Simulation summary

formula, symmetry, case, observed, method, remark, highest zone-center phonon frequency [cm-1]
Sn6C5Ge, R3, -, -, PET-MAD-S 1.6 (machine-learned potential), without LO-TO splitting, 597
GaAlAsSb, R3m, -, -, MACE-MPA-0 (machine-learned potential), without LO-TO splitting, 330
Pb2Bi, P6/mmm, -, -, PET-OMAD-S (machine-learned potential), without LO-TO splitting, 80
TaMoS4, P-6m2, "+1% biaxial strain in the (0001) plane, other dimensions held", -, PBE+D3(BJ), without LO-TO splitting, 441
wurtzite ZnS, P63mc, wurtzite starting geometry, "ZnS (F-43m): highest zone-centre phonon 277.5 cm⁻¹ (16 K, Raman scattering)", DFT-PBE, without LO-TO splitting, 322
HfSi2C3, Cmc21, -, -, PET-OMAD-S (machine-learned potential), without LO-TO splitting, 826
KTlI2, P4/mmm, -, -, MACE-MPA-0 (machine-learned potential), without LO-TO splitting, 110
orthorhombic GeS, Pnma, +3.6% (100) biaxial strain, -, rev-vdW-DF2, without LO-TO splitting, 321
Mg2CdZnO4, P4/mmm, -3% (001) biaxial strain, -, DFT (LDA), without LO-TO splitting, 669
InAlSb2, P3m1, -, -, DFT-PBEsol, without LO-TO splitting, 305
hcp Ni, P63/mmc, -1.5% biaxial strain in the (0001) plane, -, PET-OMat-S (machine-learned potential), without LO-TO splitting, 292
wurtzite InAs, -, +1.2% (11-20) biaxial strain, "InAs (P63mc): highest zone-centre phonon 217.2 cm⁻¹ (nanostructure, 78 K, Raman scattering)", GFN1-xTB (tight binding), without LO-TO splitting, 228
CsCl-type RbBr, -, using the CsBr cell parameters, "RbBr (Fm-3m): highest zone-centre phonon 88 cm⁻¹ (film, far-infrared transmission)", DFT-PBEsol, without LO-TO splitting, 46
Ge5Si3, P3m1, -, -, DFT-r2SCAN, without LO-TO splitting, 410
SrMgHfTiO6, Pmmm, -, -, DFT-PBE, without LO-TO splitting, 839
Zr8CN7, C2/m, -, -, DFT-PBE, without LO-TO splitting, 583